Calculated properties

| Crystal | Symmetry | System | Theory | Average volume per atom [Å³ per atom] | measured |
|---|---|---|---|---|---|
| YInCu2O4 | P2/m | - | PET-OMAD-S (machine-learned potential) | 14.4 | - |
| Ag2CdI4 | I-42m | +1.2% biaxial strain in the (100) plane | GFN1-xTB (tight binding) | 38.3 | - |
| In2Ga2N3As | Pmm2, orthorhombic | - | GFN1-xTB (tight binding) | 16.9 | - |
| Ca2Zn3STe4 | R3m, rhombohedral | - | PBEsol+D3 | 30.7 | - |
| LiPr2O3H | Immm, orthorhombic | - | MACE-MPA-0 (machine-learned potential) | 12.1 | - |
| Ga4Se3S | P6_3mc, hexagonal | +2.4% biaxial strain in the (0001) plane | HSE06+D3(BJ) | 23.7 | - |
| YClBr2 | C2/m, monoclinic | +1.5% biaxial strain in the (001) plane | rVV10 | 34.1 | - |
| Sn2SSe | R-3m, rhombohedral | - | GGA-PBEsol | 24.9 | - |
| Al4P3N | P-43m | - | r²SCAN | 17.4 | - |
| Zr2PdAl3 | R-3m, rhombohedral | - | PET-OMat-S (machine-learned potential) | 17.5 | - |
| CdGe2Cl6 | C2/m, monoclinic | - | r²SCAN+rVV10+SOC | 25.1 | - |
| SiP | P-3m1 | - | r²SCAN+D3(BJ) | 20.4 | SiP (Cmc21): volume 20.64 Å³/atom (293 K, diffraction) |